formula	space group	functional	result	measured
rhombohedral Hg$_3$CoO$_2$F$_6$	No. 166	r2SCAN+rVV10	net magnetization 0.0 μB/atom	-
tetragonal calcium uranium hydride CaUH$_5$	No. 123	r²SCAN	density ρ 6.28 g/cm3; E$_{compound}$ − E$_{competing}$ phases 30 meV/atom; cohesive energy 3.28 eV/atom; density of states at the Fermi energy 0.28 per eV per atom	-
trigonal Zr$_2$BBr$_2$	No. 164	GGA-PBE	V/N 24 Å^3/atom	-
orthorhombic potassium osmium bromide KOsBr$_5$	No. 65	r²SCAN	V/N 38 Å^3/atom	-
orthorhombic CrBrCl	No. 31	r2SCAN+rVV10	E$_{form}$ -1.2 eV/atom	-
Mg2MnH6	I4/mmm	r²SCAN	maximum local magnetic moment 0.78 μB; magnetization 0.17 T; magnitude of the spin polarisation of the Fermi-level density of states 100 %; energetic preference for ferromagnetism over the lowest-lying alternative ordering 20 meV per magnetic atom	-
TlHg3O2F3	Cm	r2SCAN+rVV10	density ρ 10.06 g/cm3	-
cubic K$_2$Na$_3$LiBi$_2$ intermetallic	No. 224	GGA-PBE	net magnetization 0.0 μB/atom	-
orthorhombic La$_4$O$_4$Se$_3$	No. 38	HSE06	theoretical bandgap energy 2.2 eV	band gap = 1.9 eV (powder, diffuse reflectance)
monoclinic KLaGeS$_4$	No. 4	r²SCAN	theoretical bandgap energy 2.8 eV	band gap = 3.4 eV (monoclinic)
Li5V2Mo3O10	P-1	r2SCAN+U+rVV10	net magnetization 0.0 μB/atom	-
Fe3As2P4	Pnnm	HSE06	theoretical bandgap energy 1.5 eV	-
BiTeI	P3m1	rev-vdW-DF2	E$_{form}$ -0.4 eV/atom	formation enthalpy = -82.58 kJ/mol, or -0.2853 eV/atom (298 K, EMF data of Aliev and Babanly 2008)
tetragonal Mg$_3$ZrCu$_2$Hg$_2$ intermetallic	No. 99	r²SCAN	V/N 18 Å^3/atom	-
RbAg2F7	Pnma	HSE06	theoretical minimum direct band gap 2.52 eV	-
orthorhombic NaLa(CO$_3$)$_2$	No. 26	r²SCAN	density ρ 3.91 g/cm3; cohesive energy 6.04 eV/atom	-
tetragonal lithium copper chloride Li$_3$CuCl$_4$	No. 121	r2SCAN, static, by perturbation theory	static Kurtz–Perry coefficient d$_{KP}$ 1.79 pm/V; max. static d$_{eff}$ (all polarizations parallel) 2.44 pm/V	-
tetragonal silver tetrafluoroaurate	No. 140	GGA-PBE	density ρ 6.62 g/cm3; E$_{compound}$ − E$_{competing}$ phases -61 meV/atom; cohesive energy 2.82 eV/atom	-
orthorhombic vanadium beryllium phosphide V$_2$BeP	No. 31	r²SCAN	bulk modulus B 203 GPa	-
tetragonal sodium osmium phosphide NaOs$_2$P$_2$	No. 139	r²SCAN	E$_{form}$ -0.4 eV/atom	-
Ta4Os2Ge3	Amm2	r²SCAN	net magnetization 0.0 μB/atom	-
tetragonal lithium chromium titanate	No. 91	r2SCAN+U	theoretical bandgap energy 2.6 eV	-
tetragonal potassium sodium manganese phosphide KNaMn$_2$P$_2$	No. 129	r²SCAN	E$_{form}$ -0.7 eV/atom	-
tetragonal bismuth pentafluoride	No. 140	r2SCAN+D4	E$_{form}$ -1.7 eV/atom	-
K2HfO3	C2/m	r²SCAN	net magnetization 0.0 μB/atom	-
triclinic lithium osmium oxide Li$_4$OsO$_5$	No. 2	r²SCAN	maximum local magnetic moment 0.78 μB; magnetization 0.00 T; energetic preference for ferromagnetism over the lowest-lying alternative ordering -5 meV per magnetic atom	-
orthorhombic tungsten beryllium boride WBeB	No. 62	GGA-PBE	density ρ 11.79 g/cm3; E$_{compound}$ − E$_{competing}$ phases 10 meV/atom; cohesive energy 6.43 eV/atom; density of states at the Fermi energy 0.31 per eV per atom	-
goethite (FeO(OH))	Pnma	r2SCANh	energy gap at the r²SCANh level 2.74 eV	-
tetragonal NaPt$_3$Cd$_4$ intermetallic	No. 123	r²SCAN	V/N 18 Å^3/atom	-
tetragonal cesium mercury oxide Cs$_2$HgO$_2$	No. 139	r2SCAN+rVV10	density ρ 6.04 g/cm3; cohesive energy 2.80 eV/atom	-
Lu4AgCu3O12	Pm	GGA-PBEsol	net magnetization 0.0 μB/atom	-
hexagonal gadolinium tantalum nitride GdTaN$_2$	No. 194	r²SCAN	shear modulus 162 GPa; Young's modulus of elasticity 400 GPa	-